| Crystal | Space group | Case | Functional | Remark | Result | expt. |
|---|---|---|---|---|---|---|
| Sn3S2Se4 | Cm | - | PBE+D3(BJ) | - | me* 0.29 m0 | - |
| (11-20) Sr2NF surface | #166 | 3.8 Å thin film | PBE0@PBE | - | ionization energy 3.22 eV | - |
| Ag6Pb6Au2BiSb | Amm2 | - | DFT (PBEsol) | - | density of electronic states g(E) within roughly 0.4 eV on either side of the Fermi level 0.372 states/eV per atom | - |
| (111) In surface | #229 | 20.4 Å thin film | DFT (PBE) | doubtful: it includes the strain energy of another functional's geometry | E_surf 0.31 J/m² | In (I4/mmm): mean surface energy 0.6 J/m² |
| (110) chalcopyrite InCuSe2 surface | - | 10.2 Å thin film | PBE+D3(BJ) | - | electron affinity 4.40 eV | InCuSe2 (chalcopyrite, I-42d): electron affinity 4.58 eV (300 K) |
| ZrTi4N5 | I4/m | (001) surface, 6.5 Å film | CHGNet 0.3.0 (machine-learned potential) | - | E_surf 0.80 J/m² | - |
| beta-GaTe | - | freestanding sheet, layer number N = 1 | HSE06@PBE | - | computed bandgap 2.07 eV | GaTe (P63/mmc): smallest direct gap 1.45 eV (film, optical transmission) |
| (110) beta-cristobalite SiO2 surface | #122 | 12.5 Å thin film | DFT (r2SCAN) | - | electron affinity 4.28 eV | SiO2 (phase not stated): electron affinity 0.9 eV |
| NaNO2 | Imm2 | (100) surface, 7.1 Å film | PBE+D2 | - | electron affinity 3.08 eV | - |
| ordered Na1.5Li0.5CO3 | #8 | - | r2SCAN+D3(BJ) | doubtful | direction-averaged hole mass mh (harmonic mean) 2.956 m0 | - |
| ordered Zr0.5Ti0.5S1.5Se0.5 | #156 | Cl_S (site 2 of 3), substitution level 1/12 | PET-MAD-S 1.6 (machine-learned potential) | doubtful: it includes the strain energy of another functional's geometry | energy of substitution -0.69 eV | - |
| (101) MgBa2 surface | #140 | 8.4 Å thin film | DFT (PBEsol) | - | ⟨dNN⟩ 3.559 Å; z_max − z_min of the slab's atomic positions 6.453 Å; minimum distance between any two atoms 3.355 Å | - |